DFT results

Formula; Symmetry; Case; Method; Remark; Result; lab value
Mg3O4Pb; I4mm, tetragonal; -; LDA; -; CBM effective mass 0.28 m₀; -
KLaO6Ti2; Amm2, orthorhombic; -; GGA-PBE; -; "unit-cell parameter a 7.860 Å; b-axis lattice constant 5.586 Å; cell parameter along the c axis 5.606 Å; volumetric mass density 4.988 g/cm3; avg. NN distance rNN 2.066 Å"; -
Ag7Mg; P-6m2; -; RPBE; -; N(E) within ~0.2 eV of EF 0.314 states/eV per atom; -
Ca2H4MgO10P2; P-1, triclinic; -2% (001) biaxial strain; MACE-MPA-0 (machine-learned potential); -; cell volume per atom 9.9 A^3/atom; unstrained Ca2H4MgO10P2 (P-1): volume = 9.77 Å³/atom (diffraction)
GeSi; P2_1/m, monoclinic; +2.4% (001) biaxial strain, out-of-plane dimension fixed; GFN1-xTB (tight binding); doubtful: the gap is so narrow that the bands may be inverted; hole conductivity effective mass (directional harmonic mean) 0.165 m₀; -
iron; I4/mmm, tetragonal; -; vdW-DF-C09; -; magnetization M 0.00 μB/atom; Fe (bct, I4/mmm): saturation moment per atom = 2.2 μB (40 K, 0.8 nm film on MgO(001), Au capped, polarised neutron reflection)
MoSi6TiZr; P2, monoclinic; -; WC; -; N(E) within ~0.2 eV of EF 0.270 states/eV per atom; -
Ge2Se3Sn2Te; Pm, monoclinic; -; GW (G₀W₀@PBE); -; calculated minimum direct band gap 0.824 eV; -
HgMgSeTe; R3m, rhombohedral; -; GGA-PBEsol; -; "unit-cell parameter a 4.437 Å; cell parameter along the c axis 21.45 Å; volumetric mass density 5.879 g/cm3; avg. NN distance rNN 2.677 Å; min. Mg–1NN distance 2.630 Å; maximum first-shell Mg–neighbour separation r_max 2.813 Å"; -
GeSc2Se2Te2; P1; -; GGA-PBE; doubtful: it includes the strain energy of another functional's geometry; energy relative to the ordered Imm2 structure 28.91 meV per atom; -
MoSTe; F-43m, cubic; -; r²SCAN; -; cell volume per atom 22.8 A^3/atom; -
Au6PdPt; P4/mmm, tetragonal; +1.2% (001) biaxial strain; EAM (force field); -; cell volume per atom 16.5 A^3/atom; -
smithsonite (zinc carbonate); R-3c, rhombohedral; +1.5% (0001) biaxial strain, out-of-plane dimension fixed; GGA-PBEsol; without LO-TO splitting; ω_max(Γ) 1383 cm^-1; unstrained ZnCO3 (R-3c): highest zone-centre phonon = 1408 cm⁻¹ (powder, Raman)
tin dioxide; P6_222, hexagonal; -; LDA; -; calculated minimum direct band gap 1.926 eV; SnO2 (rutile, P42/mnm): band gap = 3.59 eV
CoNbO4; Cmmm, orthorhombic; -; GGA-PBE; -; N(E) within ~0.2 eV of EF 0.348 states/eV per atom; -
S4SbScSn; -; 2D sheet; MACE-MPA-0 (machine-learned potential); -; average in-plane Young's modulus Y2D 68.45 N/m; -
HfN6Ti5; P-1, triclinic; +1.2% (100) biaxial strain; r²SCAN; -; "N(E) within ~0.4 eV of EF 0.397 states/eV per atom; strain energy Es 5.667 meV per atom; half-trace of the in-plane stress tensor (compression negative) 7.255 GPa"; -
Ba2O6SnTi; Amm2, orthorhombic; -; GGA-PBEsol; -; calculated bandgap energy 2.24 eV; -
Ge3Si5; Amm2, orthorhombic; +1% (100) biaxial strain; r²SCAN; -; calculated minimum direct band gap 0.712 eV; -
theta-Al2O3; C2/m; -0.5% uniaxial strain along [010]; GGA-PBE; without LO-TO splitting; ω_max(Γ) 805 cm^-1; unstrained Al2O3 (corundum, R-3c): highest zone-centre phonon = 751 cm⁻¹ (ceramic, Raman backscattering)
Al4SSe3; P3m1, trigonal; -; r2SCAN+D4; -; hole conductivity effective mass (directional harmonic mean) 0.569 m₀; -
Al3GaO6; R-3; R-3 order with 50% unlike pairs; GGA-PBEsol; -; cell volume per atom 8.9 A^3/atom; -
CsLuO6Ti2; Amm2, orthorhombic; -; r²SCAN; -; calculated bandgap energy 2.95 eV; -
I7SeTa3; P6_3mc, hexagonal; -; PBE+D3(BJ); -; "unit-cell parameter a 7.531 Å; cell parameter along the c axis 13.45 Å; volumetric mass density 7.593 g/cm3; avg. NN distance rNN 2.736 Å; min. Ta–1NN distance 2.543 Å; maximum first-shell Ta–neighbour separation r_max 3.008 Å"; -
CuGeO2; Cmc2_1, orthorhombic; -1% (001) biaxial strain; GGA-PBE; -; "unit-cell parameter a 3.920 Å; b-axis lattice constant 5.324 Å; cell parameter along the c axis 9.287 Å; volumetric mass density 5.764 g/cm3; avg. NN distance rNN 1.937 Å; min. Cu–1NN distance 1.996 Å"; -
Ge2N8Si3Sn; C2, monoclinic; -1.6% (001) biaxial strain; r²SCAN; -; "maximum first-shell Sn–neighbour separation r_max 1.981 Å; strain perpendicular to the (001) plane 0.996 %"; -
CuO2Pb; P4/mmm, tetragonal; -; GGA-PBE; -; frequency of the lowest Γ-point optical mode (negative values denote imaginary frequencies) -78.58 cm^-1; -
AgAu2; Cmmm, orthorhombic; -; GGA-PBEsol; -; "volumetric mass density 16.09 g/cm3; avg. NN distance rNN 2.711 Å; unit-cell parameter a 4.628 Å; b-axis lattice constant 8.093 Å; cell parameter along the c axis 2.765 Å; Ag-site bond length averaged over the 14 nearest neighbours 2.983 Å"; -
w-boron nitride; -; uniaxial strain ε = +2% along [1-100]; LDA; without LO-TO splitting; ω_max(Γ) 1123 cm^-1; unstrained BN (hexagonal layered (h-BN), P63/mmc): highest zone-centre phonon = 1365 cm⁻¹ (powder, Raman spectroscopy)
Ba2InSbO6; P4/mmm; -; GGA-PBEsol; -; calculated bandgap energy 0.00 eV; -
Cl2CsK; R-3m, rhombohedral; +1% (0001) biaxial strain; GGA-PBEsol; -; "strain energy Es 0.344 meV per atom; half-trace of the in-plane stress tensor (compression negative) 0.200 GPa"; -
GeSb7; R3m, rhombohedral; -; MACE-MPA-0 (machine-learned potential); without LO-TO splitting; ω_max(Γ) 165 cm^-1; -